1. SnGe6Se3Te4 (Cm, monoclinic): rVV10 theoretical largest spacing between adjacent energy levels near the Fermi level 0.304 eV, theoretical occupied-unoccupied gap 0.304 eV
2. Cs2PoBr6 (Fm-3m), Bi substituting for Po, 1 in 4: HSE06 hybrid DFT theoretical largest spacing between adjacent energy levels near the Fermi level 2.764 eV, theoretical occupied-unoccupied gap 0.000 eV
3. vanadium titanium tantalum oxide VTiTaO6 (P42nm, tetragonal), neutral vanadium antisite on the Ti site, simulation box of 36 atoms: HSE06 hybrid DFT (remark: doubtful: the result may owe much to the strain of another method's geometry) theoretical largest spacing between adjacent energy levels near the Fermi level 1.364 eV, theoretical occupied-unoccupied gap 1.364 eV
4. zinc gallium oxide spinel, substitutional Ti on the Zn site, 25% Ti-doped: DFT-LDA (remark: doubtful: the moment doesn't fit the electron count, so bands are partly filled on this k-mesh) theoretical largest spacing between adjacent energy levels near the Fermi level 2.525 eV, theoretical occupied-unoccupied gap 0.000 eV
5. indium gallium selenide InGaSe2 (P-6m2, hexagonal), substitutional Mg on the Ga site (next to 1 In and 3 Se), substitution level 1/12: GAM (remark: doubtful: the moment doesn't fit the electron count, so bands are partly filled on this k-mesh) theoretical largest spacing between adjacent energy levels near the Fermi level 0.312 eV, theoretical occupied-unoccupied gap 0.000 eV
6. InNa3P2O8 (C2/m, monoclinic), neutral Na vacancy (6-fold site), simulation box of 42 atoms: DD-RSH-CAM theoretical largest spacing between adjacent energy levels near the Fermi level 6.167 eV, theoretical occupied-unoccupied gap 0.478 eV, total magnetic moment per cell 1 Bohr magnetons, largest on-site spin moment 0.310 Bohr magnetons
7. Cs2N3Br (P4/mbm, tetragonal): r2SCAN meta-GGA theoretical largest spacing between adjacent energy levels near the Fermi level 4.557 eV, theoretical occupied-unoccupied gap 4.557 eV
8. Cd3S2Se (Pmn21, orthorhombic), substitutional Zn on the Cd site (next to 4 S), substitution level 1/12: r2SCAN meta-GGA theoretical largest spacing between adjacent energy levels near the Fermi level 1.206 eV, theoretical occupied-unoccupied gap 1.206 eV
9. Mn2SCl2 (C2/m, monoclinic), substitutional Fe on the Mn site, substitution level 1/12: HSE06 hybrid DFT theoretical largest spacing between adjacent energy levels near the Fermi level 3.457 eV, theoretical occupied-unoccupied gap 3.457 eV, total magnetic moment per cell 1 Bohr magnetons, largest on-site spin moment 4.540 Bohr magnetons
10. manganese aluminum fluoride MnAlF5 (Cmcm, orthorhombic): r2SCANh theoretical largest spacing between adjacent energy levels near the Fermi level 5.118 eV, theoretical occupied-unoccupied gap 5.118 eV, largest on-site spin moment 4.393 Bohr magnetons; vs lab value: MnAlF5 (phase not stated): ordered moment = 4.05 μB (for Mn, 1.2 K)
11. Al4In2P5As (P3m1, trigonal): r2SCAN0 theoretical largest spacing between adjacent energy levels near the Fermi level 2.963 eV, theoretical occupied-unoccupied gap 2.963 eV
12. HP-Bi2O3 (P31c), Pd substituting for Bi (5-fold site), 12.5% Pd: HSE06 hybrid DFT theoretical largest spacing between adjacent energy levels near the Fermi level 1.916 eV, theoretical occupied-unoccupied gap 1.916 eV, total magnetic moment per cell 1 Bohr magnetons, largest on-site spin moment 0.543 Bohr magnetons; vs lab value: undoped Bi2O3 (tetragonal): band gap = 2.78 eV
13. Sc2S3 (Fddd), As substituting for S (site 1 of 2), 1 in 24: r2SCAN meta-GGA theoretical largest spacing between adjacent energy levels near the Fermi level 0.753 eV, theoretical occupied-unoccupied gap 0.000 eV; vs lab value: undoped Sc2S3 (Fddd): band gap = 2.8 eV
14. gallium trifluoride (Cmcm, orthorhombic): HSE06 hybrid DFT theoretical largest spacing between adjacent energy levels near the Fermi level 7.519 eV, theoretical occupied-unoccupied gap 7.519 eV; vs lab value: GaF3 (rhombohedral, R-3c): band gap = 9.6 eV
15. α-PbO (P4/nmm), Zr substituting for Pb, 1 in 16: DFT (PBEsol) theoretical largest spacing between adjacent energy levels near the Fermi level 1.163 eV, theoretical occupied-unoccupied gap 0.000 eV; vs lab value: undoped PbO (tetragonal alpha-PbO, P4/nmm): band gap = 1.9 eV (optical measurement)
16. Li2BaMnV2O8 (P-3), neutral Li interstitial, 42-atom cell: r2SCAN meta-GGA (remark: doubtful) theoretical largest spacing between adjacent energy levels near the Fermi level 1.397 eV
17. PbSn2ZnS4 (Cm), neutral Sn vacancy (3-fold site), 32-atom cell: DSH theoretical largest spacing between adjacent energy levels near the Fermi level 1.356 eV, theoretical occupied-unoccupied gap 1.356 eV
18. NbV2Al intermetallic (Fm-3m, cubic), substitutional W on the Nb site, substitution level 1/8: r2SCAN meta-GGA (remark: doubtful: the moment doesn't fit the electron count, so bands are partly filled on this k-mesh) theoretical largest spacing between adjacent energy levels near the Fermi level 0.562 eV, theoretical occupied-unoccupied gap 0.000 eV
19. scandium dioxide (C2/m, monoclinic), substitutional As on the O site (next to 4 Sc), substitution level 1/16: B3LYP theoretical largest spacing between adjacent energy levels near the Fermi level 2.035 eV, theoretical occupied-unoccupied gap 2.035 eV, total magnetic moment per cell 1 Bohr magnetons, largest on-site spin moment 0.175 Bohr magnetons
20. indium chromium sulfide InCrS3, substitutional P on the S site (next to 1 Cr and 2 In) in a sheet, substitution level 1/12: r2SCAN meta-GGA theoretical largest spacing between adjacent energy levels near the Fermi level 0.569 eV, theoretical occupied-unoccupied gap 0.000 eV
21. tetragonal germanium oxide: WC theoretical largest spacing between adjacent energy levels near the Fermi level 1.447 eV, theoretical occupied-unoccupied gap 1.447 eV; vs lab value: band gap = 4.68 eV (rutile, 10 K, optical absorption)
22. HfSnS3Se (P-1), Br substituting for Se, 1 in 4: optB86b-vdW theoretical largest spacing between adjacent energy levels near the Fermi level 0.746 eV, theoretical occupied-unoccupied gap 0.000 eV
23. MoWSSe3 (P-6m2, hexagonal): HSE06+D3(BJ) theoretical largest spacing between adjacent energy levels near the Fermi level 1.092 eV, theoretical occupied-unoccupied gap 1.092 eV
24. Ba2OFAt (C2/m): HSE06 hybrid DFT theoretical largest spacing between adjacent energy levels near the Fermi level 4.085 eV, theoretical occupied-unoccupied gap 4.085 eV